{"formula": "CuNaSe", "sg": "P4/nmm, #129", "expt.": "volume = 19.11 Å³/atom (diffraction)", "xc": "r²SCAN", "average volume per atom [Å3/atom]": 18.7}